Simulation summary

formula	symmetry	system	functional	remark	result	experiment
orthorhombic ordered Cs0.5Rb0.5Ag2I3	Amm2, no. 38	+2.4% axial strain along [010] at fixed cross-section	PBEsol	-	mean distance to the nearest neighbour 2.979 Å; shortest distance from I to its first shell of neighbours 2.776 Å; longest distance from I to its first shell of neighbours 2.928 Å	-
ZrO2	P42/nmc	-1% biaxial strain in the (001) plane	rigid-ion Morse (force field)	doubtful	energy relative to the unstrained cell 5.264 meV/atom; mean in-plane stress, positive in tension -7.798 GPa	-
cubic TlCsI3	Pm-3m, no. 221	-	SevenNet-0 (machine-learned potential)	-	shear modulus (Hill average) 2.62 GPa; Young's modulus (Hill average) 7.30 GPa; elastic constant C11 17.47 GPa; elastic constant C12 7.83 GPa; elastic constant C44 1.70 GPa; Poisson's ratio (Hill average) 0.390	-
cubic yttrium(III) chloride (YCl3)	Pm-3m, no. 221	-	HSE06	-	theoretical band gap 5.3 eV	-
orthorhombic Pt2FeMn	Pmmm, no. 47	uniaxial strain ε = +1.6% along [010]	PBEsol	-	magnetic moment 0.0 μB per atom	-
orthorhombic NiPtFePd	Pmmm, no. 47	-	PBE	-	density 12.65 g/cm³; mean distance to the nearest neighbour 2.659 Å; lattice constant a 3.663 Å; lattice constant b 3.855 Å; lattice constant c 3.868 Å; mean distance from the Pd site to its 12 nearest neighbours 2.684 Å	-
molybdenum ditelluride (MoTe2)	-	two-dimensional crystal	PBEsol	-	electron affinity 3.7 eV	-
monoclinic niobium(V) oxide (Nb2O5)	P2/m, no. 10	-	MACE-MPA-0 (machine-learned potential)	doubtful	volume 14 Å³ per atom	Nb2O5 (C2/c): volume = 11.91 Å³/atom (diffraction)
KLi2BN2	I4/mmm	-	PET-MAD-S 1.6 (machine-learned potential)	-	bulk modulus 61 GPa	-
tetragonal CoPtFe3	P4mm, no. 99	-	MACE-MPA-0 (machine-learned potential)	-	formation energy -0.1 eV per atom	-
trigonal Zr3S2Se4	P-3m1, no. 164	-	r2SCAN+D3(BJ)	-	electron effective mass 0.54 electron masses	-
trigonal HfWS4	P3m1, no. 156	-	rev-vdW-DF2	-	density 6.780 g/cm³; mean distance to the nearest neighbour 2.482 Å; lattice constant a 3.430 Å; lattice constant c 11.79 Å; mean distance from the S site to its 3 nearest neighbours 2.482 Å	-